Calculations on Li4AgCuBi2 [R3m] with DFT (PBE) yield an energy of formation of -0.33 eV/atom.
With revPBE, we obtain for Sr2TiHfO6 [P4/mmm, No. 123] a volume of 13.5 Å³/atom.
Calculations on La2Pt3Pd3 [P-4m2] (+2% biaxial strain in the (100) plane, other dimensions held) with DFT-LDA (remark: doubtful) yield a density of states within about 0.2 eV of the Fermi level of 0.490 states/eV per atom.
Calculations on Pb2HfZrO6 [P4/mmm, No. 123] (at 9 GPa) with DFT (PBEsol) yield a change in volume of -4.526 %.
Calculations on a sheet of BiSbSe2Te (+0.75% biaxial strain in its plane) with DFT-LDA yield a theoretical smallest direct gap of 1.092 eV.
With DFT (PBEsol), we obtain for ferroelectric orthorhombic ZrO2 a hole mass (harmonic mean over directions) of 1.931 m_e.
Calculations on BaSrHfSnO6 [F-43m, No. 216] with DFT (PBEsol) yield a mean electron mass of 0.35 m_e.
With PET-OMat-S (machine-learned potential), we obtain for CsGeI3 [P21/m] a volume of 49.1 Å³/atom. In experiments on CsGeI3 (R3m), the volume is 42.79 Å³/atom (293 K, diffraction).
With DFT (PBEsol), we obtain for Pb3O2S [P-3m1, No. 164] a volume of 19.7 Å³/atom.
With DFT (PBEsol), we obtain for GeSi3O8 [Cmmm, No. 65] (+1.6% equibiaxial strain in (001)) a volume of 8.4 Å³/atom.
Calculations on CsPbI2Br [P4/mmm, No. 123] (at 2 GPa) with DFT (PBEsol) (remark: without LO-TO splitting) yield a top optical phonon of 141 cm-1.
Calculations on KTlF4 [I4/mcm, No. 140] with PBEsol+D3(BJ) (remark: doubtful: it includes the strain energy of another functional's geometry) yield an energy of formation of -2.19 eV/atom.
With DFT (PBEsol), we obtain for Y3Sc2InN6 [Cm, No. 8] a mean electron mass of 0.31 m_e.
With DFT (PBEsol), we obtain for HfSi2O6 [C222, No. 21] a theoretical smallest direct gap of 5.161 eV.
With DFT (PBE), we obtain for Cu2S [Cmcm, No. 63] a theoretical band gap of 0.00 eV. In experiments on Cu2S (chalcocite, orthorhombic), the band gap is 1.2 eV (direct).
Calculations on PbMgS2 [R3m, No. 160] with DFT-LDA yield a hole mass (harmonic mean over directions) of 0.699 m_e.
Calculations on Al2PAs [P-4m2, No. 115] with AM05 yield a theoretical band gap of 1.18 eV.
With DFT (PBEsol), we obtain for 2H-SiGe (+2% equibiaxial strain in (0001)) an energy relative to the unstrained cell of 10.04 meV/atom and a mean in-plane stress, positive in tension of 3.747 GPa.
Calculations on Cd2Os2O7 [Fd-3m, No. 227] with DFT (PBEsol) yield a theoretical band gap of 0.00 eV. In the lab, it shows a band gap of 0.08 eV (pyrochlore, resistivity).
Calculations on Cu3Cr2NiO6 [C2/m, No. 12] with PBE+U yield a largest spin moment on one atom of 2.950 μB.
With PET-MAD-S 1.6 (machine-learned potential), we obtain for Pb2SeTe [R-3m, No. 166] (+2% equibiaxial strain in (0001)) a lowest optical phonon at the zone centre (negative if imaginary) of 17.11 cm⁻¹.
With SCAN, we obtain for LaZn2 [Imma, No. 74] a density of states within about 0.4 eV of the Fermi level of 0.657 states/eV per atom.
Calculations on ZnCdAl [P4mm, No. 99] (-3% strain applied along the [110] axis) with DFT-LDA yield a density of states within about 0.2 eV of the Fermi level of 0.258 states/eV per atom, a mean Fermi velocity of 10.64 10⁵ m/s, an energy relative to the unstrained cell of 5.620 meV/atom and a uniaxial stress, positive in tension of -3.730 GPa.
With GFN1-xTB (tight binding), we obtain for GaAl2P3 [P3m1, No. 156] ((11-20)-plane biaxial strain: -1.5%, cell clamped out of plane) an energy relative to the unstrained cell of 4.969 meV/atom and a mean in-plane stress, positive in tension of -2.609 GPa.
With GFN1-xTB (tight binding), we obtain for Al5InGa2P2As6 [Pm, No. 6] a volume of 22.4 Å³/atom.
Calculations on antiperovskite Fe3GaN [Pm-3m, No. 221] (NSP calculation) with DFT (PBE) yield a theoretical band gap of 0.00 eV.
Calculations on IrCo2Si6 [P-3m1, No. 164] with LAK (remark: doubtful: it includes the strain energy of another functional's geometry) yield an energy of formation of -0.26 eV/atom.
Calculations on kesterite-type Cu2ZnSnS4 with PET-OMat-S (machine-learned potential) yield a lowest optical phonon at the zone centre (negative if imaginary) of 72.35 cm⁻¹.
Calculations on ThCr2Si2-type BaPd2As2 [I4/mmm, No. 139] (+1.2% equibiaxial strain in (001)) with DFT (PBE) yield a theoretical band gap of 0.00 eV. In experiments on unstrained BaPd2As2 (I4/mmm), the band gap is 0 eV (a metal, no gap).
Calculations on zinc-blende AlP [F-43m, No. 216] ((110)-plane biaxial strain: +2.4%, cell clamped out of plane) with GFN1-xTB (tight binding) yield an energy relative to the unstrained cell of 12.03 meV/atom and a mean in-plane stress, positive in tension of 3.562 GPa.
Calculations on In2GaAlO6 [Cm, No. 8] with HSE06@PBE yield a theoretical band gap of 3.42 eV.
Calculations on Nb7Ni6 [R-3m, No. 166] (+3% equibiaxial strain in (0001)) with DFT (PBE) yield a density of states within about 0.4 eV of the Fermi level of 1.151 states/eV per atom, an energy relative to the unstrained cell of 26.86 meV/atom and a mean in-plane stress, positive in tension of 9.397 GPa.